Simulation summary

With DFT (r2SCAN), we obtain for triclinic Ga₂Ca₃Te₂O₁₂ in P1 a volume of 11.6 Å³ per atom.
With DFT-PBEsol, we obtain for SrSnAs in P4/nmm a volume of 29.2 Å³ per atom.
Calculations on monoclinic Sr₇Ag₇CuCdAs₈O₃₂ in Cm with hybrid DFT (HSE06) yield a volume of 15.1 Å³ per atom.
Experiment gives MoO2 (P21/c) a volume of 10.96 Å³/atom (diffraction). With DFT (r2SCAN), we obtain for orthorhombic MoO₂ in Pbcn a volume of 10.8 Å³ per atom.
With DFT (r2SCAN), we obtain for orthorhombic Al₂Ga₂Zn₅Ni₈Zr in Amm2 a volume of 12.6 Å³ per atom.
Calculations on FeSn22SbO48 in Cmm2 with DFT (r2SCAN) yield a volume of 12.0 Å³ per atom.
With hybrid DFT (HSE06), we obtain for Sn2Nb2O7 in C2/m a volume of 14.5 Å³ per atom.
With DFT (r2SCAN), we obtain for tetragonal Ti₂SrBa₂O₇ in I4mm a volume of 13.8 Å³ per atom.
With DFT (r2SCAN), we obtain for triclinic Sn₃CaO₇ in P1̄ a volume of 12.8 Å³ per atom.
Calculations on In32Sn8GeS31 in R3 with HSEsol yield a volume of 26.1 Å³ per atom.
Calculations on monoclinic Y₂C₃Te in C2/m with r²SCAN+rVV10 yield a volume of 19.3 Å³ per atom.
As measured, RhGe (Pnma) has a volume of 15.01 Å³/atom (diffraction). Calculations on orthorhombic RhGe in Pnma with DFT (r2SCAN) yield a volume of 15.1 Å³ per atom.
With DFT (r2SCAN), we obtain for cubic Co₄MnHf in F4̄3m a volume of 12.8 Å³ per atom.
With DFT (r2SCAN), we obtain for triclinic Y₆Lu₅PbO₁₈ in P1 a volume of 14.6 Å³ per atom.
With DFT (r2SCAN), we obtain for triclinic KAg₃Ru₂S₆O₂₄ in P1̄ a volume of 14.2 Å³ per atom.
Calculations on MgCo4Si2 in P42/mnm with DFT (r2SCAN) yield a volume of 12.4 Å³ per atom.